{"formula": "C16H30N2O4", "sg": "#5", "xc": "r2SCAN+rVV10", "theoretical minimum vertical gap between the valence and conduction bands [eV]": 5.58}
{"formula": "BiGaIr2Nb2", "sg": "#122", "xc": "HSE06", "theoretical minimum vertical gap between the valence and conduction bands [eV]": 1.10, "theoretical energy gap including spin-orbit interaction [eV]": 1.09, "theoretical minimum direct band gap with spin-orbit coupling [eV]": 1.11}
{"formula": "Th(C2O4)2·2H2O", "sg": "C2/c", "xc": "r2SCAN+rVV10", "theoretical minimum vertical gap between the valence and conduction bands [eV]": 3.85, "theoretical energy gap including spin-orbit interaction [eV]": 3.82}
{"formula": "Cs2O7P2Rb2", "sg": "#12", "xc": "HSE06", "theoretical minimum vertical gap between the valence and conduction bands [eV]": 6.18, "theoretical energy gap including spin-orbit interaction [eV]": 6.18}
{"formula": "Br6GaRbTh", "sg": "#163", "xc": "HSE06", "theoretical minimum vertical gap between the valence and conduction bands [eV]": 4.49, "theoretical energy gap including spin-orbit interaction [eV]": 4.42, "theoretical minimum direct band gap with spin-orbit coupling [eV]": 4.42}
{"formula": "Br8Cs3Na3Pb", "sg": "#166", "xc": "HSE06", "theoretical minimum vertical gap between the valence and conduction bands [eV]": 4.79, "theoretical energy gap including spin-orbit interaction [eV]": 3.92, "theoretical minimum direct band gap with spin-orbit coupling [eV]": 4.17}
{"formula": "lithium triniobate", "sg": "#14", "xc": "HSE06", "theoretical minimum vertical gap between the valence and conduction bands [eV]": 4.68, "theoretical energy gap including spin-orbit interaction [eV]": 4.63, "measured": "band gap = 3.71 eV (powder, diffuse reflectance), band gap = 3.89 eV (powder, optical absorption edge)"}
{"formula": "GdCrBr6", "sg": "C2", "xc": "HSE06", "theoretical minimum vertical gap between the valence and conduction bands [eV]": 3.26}
{"formula": "Br6MgMn", "sg": "#162", "xc": "HSE06", "theoretical minimum vertical gap between the valence and conduction bands [eV]": 1.31}
{"formula": "K2Li2S4Ti", "sg": "#132", "xc": "r2SCAN", "theoretical minimum vertical gap between the valence and conduction bands [eV]": 2.52}
{"formula": "Cs3NpS8Sm3", "sg": "#166", "xc": "HSE06", "remark": "4f levels left out", "theoretical minimum vertical gap between the valence and conduction bands [eV]": 2.89}
{"formula": "GePt2SnTi2", "sg": "#6", "xc": "HSE06", "theoretical minimum vertical gap between the valence and conduction bands [eV]": 1.41, "theoretical energy gap including spin-orbit interaction [eV]": 1.34, "theoretical minimum direct band gap with spin-orbit coupling [eV]": 1.34}
{"formula": "Cu(NH3)2CO3", "sg": "#14", "xc": "r2SCAN+U+rVV10", "theoretical minimum vertical gap between the valence and conduction bands [eV]": 2.21}
{"formula": "C17H16N4O2", "sg": "#2", "xc": "HSE06", "theoretical minimum vertical gap between the valence and conduction bands [eV]": 5.08, "theoretical energy gap including spin-orbit interaction [eV]": 4.88}
{"formula": "AlFeMgO4", "sg": "#91", "xc": "HSE06", "theoretical minimum vertical gap between the valence and conduction bands [eV]": 3.54}
{"formula": "calcium magnesium orthosilicate", "sg": "#62", "xc": "HSE06", "theoretical minimum vertical gap between the valence and conduction bands [eV]": 6.66, "theoretical energy gap including spin-orbit interaction [eV]": 6.66}